Crystal	Symmetry	Case	Theory	Remark	Result	experiment
SiGe	P1, No. 1	Ge$_\text{i}^{×}$, 32-atom host supercell	DFT (PBEsol)	-	maximum host-atom displacement 0.213 Å	-
Ge$_5$STe$_4$	Cm, No. 8	-	DFT (LDA)	-	volume per atom 24.0 Å³ per atom	-
NaInSe2	R-3m	Ti substituting for In, 14.3% Ti	DFT (r2SCAN)	doubtful	net μ$_{spin}$ per cell 1 μB	-
HfGeO$_4$	Cmmm, No. 65	(100) facet, d$_{slab}$ = 9.7 Å	vdW-DF2	-	ionization potential 7.88 eV	-
2H-MoTe2	P63/mmc	sheet, 1 layer	rev-vdW-DF2	-	cleaving energy 0.37 J m-2	-
Ir	-	(111) surface slab, ~11 Å thick, outermost Ir replaced by Rh	vdW-DF	-	WF 5.02 eV	-
TaNb$_3$V$_2$C$_6$	C2/m, No. 12	(100) facet, d$_{slab}$ = 9.2 Å	SevenNet-0 (machine-learned potential)	-	surface energy γ 2.62 J m-2	-
Hf$_3$TiO$_8$	I$\bar{4}$2m, No. 121	v$_\text{O}^{×}$ (4-fold site), 24-atom host supercell	DFT (r2SCAN)	-	calculated largest gap near E$_F$ 2.717 eV; calculated gap between the highest occupied and lowest unoccupied levels 0.615 eV	-
GeSSe	P3m1, No. 156	2D slab, 4-layer stack	hybrid DFT (HSE06)	doubtful: the step to a band edge, which was taken from another method's bands, may not hold here	electron affinity 6.21 eV	-
W$_2$S$_3$Se	P3m1, No. 156	-	DFT (PBE)	-	calculated largest gap near E$_F$ 0.848 eV; calculated gap between the highest occupied and lowest unoccupied levels 0.848 eV	-
ScSbSe2Te	R3m	sheet, 1 layer	SevenNet-l3i5+D3(BJ) (machine-learned potential)	-	formation energy from the elements -0.75 eV atom⁻¹	-
TiMoS$_2$Se$_2$	P3m1, No. 156	-	DFT (r2SCAN)	doubtful	average DOS within approximately ±0.4 eV of the Fermi level 0.190 states/eV per atom	-
GaTe	-	2D slab	DFT (PBE)	-	electron affinity 3.87 eV	-
MgTaNbO$_6$	P$\bar{4}$2$_1$m, No. 113	(100) facet, d$_{slab}$ = 9.5 Å	SCAN	doubtful: it includes the strain energy of another functional's geometry	surface energy γ 1.18 J m-2	-
PbCdTe$_2$	R3m, No. 160	2D slab, 1-layer	PET-OMat-S+D3(BJ) (machine-learned potential)	-	cleaving energy 0.32 J m-2	-
LaYO$_3$	P$\bar{3}$m1, No. 164	-	HSE06@PBE	-	calculated minimum direct energy gap 5.673 eV	-
GaSe	P63/mmc	-	PET-MAD-S 1.6 (machine-learned potential)	-	formation energy from the elements -0.30 eV atom⁻¹	GaSe (phase not stated): formation enthalpy = -38 kcal/mol (298 K)
brookite TiO$_2$	Pbca, No. 61	(010) facet, d$_{slab}$ = 9.2 Å	PBEsol+U	doubtful: it includes the strain energy of another functional's geometry	surface energy γ 1.31 J m-2	TiO2 (brookite, Pbca): mean surface energy = 1 J/m² (calorimetry)
Cu$_6$Br$_5$Cl	P31m, No. 157	-	DFT (LDA)	-	volume per atom 20.7 Å³ per atom	-
AlSb	-	sheet	DFT (PBEsol)	-	WF 4.19 eV	-
InAl$_3$N$_3$As	P3m1, No. 156	Zn$_\text{In}$, +3% biaxial strain in the (0001) plane (indexed on the ordered cell), 1 in 4	DFT (PBEsol)	doubtful	average DOS within approximately ±0.4 eV of the Fermi level 0.076 states/eV per atom	-
NbWSe$_2$Te$_2$	P$\bar{6}$m2, No. 187	Cr$_\text{W}$, substitution level 1/4	rev-vdW-DF2	-	unit-cell parameter a 3.488 Å; lattice parameter c 13.28 Å; average distance from the impurity site to the 6 nearest atoms 2.655 Å; relative change in volume per atom -0.674 %	-
RhIrO$_4$	Cmmm, No. 65	-	MACE-MPA-0 (machine-learned potential)	-	G$_{VRH}$ 73.42 GPa; Young's modulus E in the Hill approximation 198.1 GPa	-
PdNiGe	P4/nmm, No. 129	v$_\text{Ge}^{×}$, 24-atom host supercell	PW91	-	average DOS within approximately ±0.4 eV of the Fermi level 0.399 states/eV per atom	-
Mn2SiGe	P21	-	DFT (LDA)	-	net spin moment 0.47 μ_B/atom	MnSi0.5Ge0.5 (alloy, B20 cubic chiral, P213): saturation moment per atom = 0.5 μB (high-field magnetization)
zinc-blende GaP	-	-	PBE+D3	-	G$_{VRH}$ 50.18 GPa; Young's modulus E in the Hill approximation 123.8 GPa; elastic modulus C$_{11}$ 125.0 GPa; elastic modulus C$_{12}$ 53.74 GPa; elastic modulus C$_{44}$ 63.16 GPa; polycrystalline Poisson's ratio ν (Hill average) 0.234	shear modulus = 56.5 GPa, Young's modulus = 139 GPa (polycrystal, 298 K), C11 = 141.2 GPa (zincblende, single crystal, 300 K, n-type, 1-8e16 cm-3), C12 = 62 GPa, C44 = 70.33 GPa (single crystal, 300 K), Poisson's ratio = 0.31 (single crystal)
NbSiC$_2$	P3m1, No. 156	W$_\text{Nb}$ (site 1 of 2), substitution level 1/8	AM05	-	average DOS within approximately ±0.4 eV of the Fermi level 0.346 states/eV per atom	-
CaCuP	P63/mmc	(11-20) surface, 4.0 Å film	DFT (r2SCAN)	-	electron affinity 2.69 eV	-
PtPd5Si3	Amm2	neutral Pd-on-Si antisite (next to 8 Pd and 1 Pt), 36-atom cell, from the pure elements	PET-OMAD-S (machine-learned potential)	-	ΔE$_f$ 2.53 eV	-
rock-salt ScS	Fm$\bar{3}$m, No. 225	(110) facet, d$_{slab}$ = 7.3 Å	DFT (r2SCAN)	doubtful: it includes the strain energy of another functional's geometry	surface energy γ 1.10 J m-2	-
RuCo2NiSi8	Cm	-	DFT (PBEsol)	-	average DOS within approximately ±0.4 eV of the Fermi level 0.343 states/eV per atom	-
monoclinic InSe	C2/m, No. 12	2D slab, 2-layer stack	PET-OMAD-S+D3(BJ) (machine-learned potential)	-	cleaving energy 0.85 J m-2	-